Compound & Symmetry & System & Theory & Volume per atom [Å^3/atom] & lab value \\
\hline
SrRhO3 & P63/mmc & - & MACE-MPA-0 (machine-learned potential) & 14 & - \\
Ta$_3$WC$_4$ & Pm$\bar{3}$m & - & hybrid DFT (HSE06) & 11 & - \\
In3Ga3AsSb5 & Pmm2 & - & DFT (r2SCAN) & 25 & - \\
Cr$_3$Ni & Pm$\bar{3}$n & biaxially strained by -0.5% in the (001) plane & DFT (PBEsol) & 11 & - \\
gallium(III) chloride (GaCl$_3$) & P$\bar{1}$ & - & r2SCAN+D3(BJ) & 28 & GaCl3 (C2/m): volume = 29.31 Å³/atom (diffraction) \\
La2Rh3Hg & R-3m & - & DFT (PBEsol) & 19 & - \\
beta-cristobalite-type GeO2 & I-42d & - & DFT (PBEsol) & 16 & GeO2 (P42/mnm): volume = 9.26 Å³/atom (diffraction) \\
NbSn$_3$S$_3$Se$_5$ & P3m1 & under 1 GPa pressure & r2SCAN+D3(BJ) & 23 & - \\